First-principles data

Q: What does r2SCAN give for rutile titanium dioxide [P42/mnm]?
A: The shear modulus of elasticity is 121 GPa and the Young's modulus (Y) is 309 GPa.
In experiments on it, the shear modulus is 112.4 GPa (rutile, ultrasonic) and the Young's modulus is 285.1 GPa (Hill average of measured elastic constants).

Task: estimate the r2SCAN result for rhombohedral MnRh4Ge2(0001) surface [R-3m].
Answer: surface energy per unit area 1.54 J/m²

Task: estimate the r2SCAN result for tetragonal ZnIn2SnP4 [I-4].
Answer: electron effective mass in the lightest direction 0.10 m0, electron effective mass in the heaviest direction 0.10 m0, vertical energy gap from the conduction band edge to the next band up 0.74 eV, minimum energy separation to the next conduction band for states near the CBM 0.69 eV, energy separation between the CBM and the opposite-spin conduction band edge 0.00 eV and m_h* along the lightest direction 0.44 m0

Q: What does r2SCAN give for triclinic ordered Ge0.3125Si0.6875(100) surface [P1] (remark: may be polar)?
A: The surface energy per unit area is 1.50 J/m².

Task: estimate the r2SCAN+rVV10 result for elpasolite cesium sodium yttrium chloride(110) surface.
Answer: ionisation energy 7.19 eV

Task: estimate the AFQMC on cohesion (against r2SCAN) result for CaIrO3-type Al2O3 [Cmcm].
Answer: AFQMC correction to the cohesive energy -0.01 eV atom⁻¹

Task: estimate the r2SCAN result for tetragonal Ni9Si2Sb [P4/mmm].
Answer: bulk modulus K 219 GPa

Q: What does r2SCAN give for the (11-21) surface of C40 TaSi2 [P6422]?
A: The surface energy per unit area is 2.10 J/m².

Q: What does r2SCAN+rVV10 give for PCl2F [Pnma]?
A: The heat of formation is -1.39 eV atom⁻¹.

Task: estimate the r2SCAN result for HoCuAl [P-62m].
Answer: bulk modulus K 92 GPa

Q: What does diffusion Monte Carlo on cohesion (with LDA's fixed nodes) give for rhombohedral ordered MgTe0.5Se0.5 [R3m]?
A: The DMC cohesive energy is 3.31 eV atom⁻¹.

Q: What does r2SCAN give for CdGa4As4S [R3m]?
A: The heat of formation is -0.52 eV atom⁻¹.

Task: estimate the r2SCAN result for orthorhombic Ag3Sb [Pmmn].
Answer: computed electronic band gap 0.00 eV
When Ag3Sb (phase not stated) is measured, the band gap is 0 eV (metallic, no gap).

Task: estimate the r2SCAN result for monoclinic Ba2CoNi4Ge4 [C2/m].
Answer: average volume per atom 19.4 Å3/atom

Task: estimate the r2SCAN result for MnCo5Ga4 [R-3m].
Answer: average volume per atom 11.7 Å3/atom

Task: estimate the the RPA on the bulk modulus (on r2SCAN's orbitals) result for monoclinic Sc2NiSi [P21/m].
Answer: bulk modulus in the random-phase approximation 103.6 GPa